CrVS3 (P21/m, no. 11); DFT-r2SCAN; largest atomic moment 2.69 μB; magnetisation 0.00 T; lead of parallel spins over the best other order -17 meV per magnetic atom
Mg3MnO4 (I4/mmm, no. 139); r²SCAN+U; net magnetic moment 0.00 μB per atom
Ni2GeO4 (Fd-3m); PBEsol+DMFT at 600 K, paramagnetic; largest instantaneous local moment along one axis by DMFT 1.91 μB; paramagnet's largest lasting local moment along one axis by DMFT 1.88 μB; gap of the paramagnet by DMFT 4.2 eV
YNiO3 (Pnma), (112) surface; DFT-r2SCAN; surface energy 1.50 J/m²
Co2VGa (Fm-3m); DFT-r2SCAN; shear modulus 108 GPa; Young's modulus 277 GPa
Li2SrSiO4 (P3121); DFT-r2SCAN; volume 11.3 Å³ per atom
HgGaSbTe (R3m, no. 160); DFT-HSE06; calculated least direct gap 0.23 eV
tristrontium aluminate (Sr3Al2O6) (I4/mmm, no. 139); AFQMC on cohesion (with the RPA's size correction); cohesive energy by AFQMC 5.78 eV per atom; share of the cohesive energy that comes from correlation 32.3 %
Ti2V4O9 (P-3c1, no. 165); DFT-HSE06; net magnetic moment 0.00 μB per atom
YFe3 (R-3m, no. 166); DFT-r2SCAN; net magnetic moment 1.62 μB per atom [experimental value: saturation moment per atom = 1.33 μB (2 K, SQUID magnetometry)]
HoVB4 (Pbam, no. 55), (041) surface; DFT-r2SCAN; surface energy 2.59 J/m²
NiAl5 (I4/mcm); DFT-r2SCAN; formation energy -0.25 eV per atom
Ag6CdF12 (R-3, no. 148); DFT-r2SCAN; net magnetic moment 0.21 μB per atom
Fe3Sn4 (C2/m, no. 12); DFT-r2SCAN; density 8.00 g/cm³; energy above competing phases 117 meV/atom; cohesive energy 3.75 eV/atom; states at Fermi level 0.48 per eV per atom
MnVTe3 (P-31c), (2-1-12) surface; DFT-r2SCAN; work function 5.08 eV
CsBeAsO4 (Pna21), (110) surface; DFT-r2SCAN; ionization potential 5.52 eV
C2SF6 (P21/m); diffusion Monte Carlo on cohesion (with LDA's fixed nodes, against r²SCAN+rVV10); correction by diffusion Monte Carlo to the cohesive energy -0.11 eV per atom
Y3Pd (Pnma, no. 62); a calculation of the electrons' pair interaction (RPA screening on LDA's bands, with Morel-Anderson retardation); Coulomb repulsion μ* for phonons of 25 meV 0.15
thortveitite-type scandium pyrogermanate; AFQMC on cohesion (against r²SCAN); correction by AFQMC to the cohesive energy 0.01 eV per atom
Ba2CoNi4Si4 (C2/m, no. 12); DFT-r2SCAN (remark: the magnetic order is undecided); net magnetic moment 0.05 μB per atom
Lu5Si3 (P63/mcm, no. 193); DFT-r2SCAN; volume 22.4 Å³ per atom [experimental value: volume = 22.35 Å³/atom (diffraction)]
ε1-copper germanide (Pmmn, no. 59), (021) surface; DFT-r2SCAN; surface energy 1.06 J/m²
gallium arsenide (GaAs); AMSET (on r²SCAN's bands); mobility of electrons in the cell 6721.0 cm²/(V s); mobility of holes in the cell 360.7 cm²/(V s)
Li4Ni3O3F4 (I4/mmm); r²SCAN+U; density 4.49 g/cm³; energy above competing phases 32 meV/atom
(BrOF2)(PF6) (Pna21, no. 33); r²SCAN+rVV10; net magnetic moment 0.00 μB per atom
Mn5C2 (C2/c, no. 15); DFT-r2SCAN; net magnetic moment 0.18 μB per atom
Cu2ZnSnSeS3 (P1, no. 1); DFT-r2SCAN; volume 20.6 Å³ per atom
Ca2Au4Ga3 (Cmce, no. 64); DFT-r2SCAN; net magnetic moment 0.00 μB per atom
CaPd3Si2 (C2/m), (11-3) surface; DFT-r2SCAN; surface energy 1.18 J/m²
Li4InF7 (P-1, no. 2); the RPA on formation and cohesion (on r²SCAN's orbitals); cohesive energy by the RPA 4.03 eV per atom
zincblende beryllium telluride; r²SCAN+rVV10; formation energy -0.46 eV per atom
Mg2MnF6 (P42/mnm, no. 136); r²SCAN+U; bulk modulus 102 GPa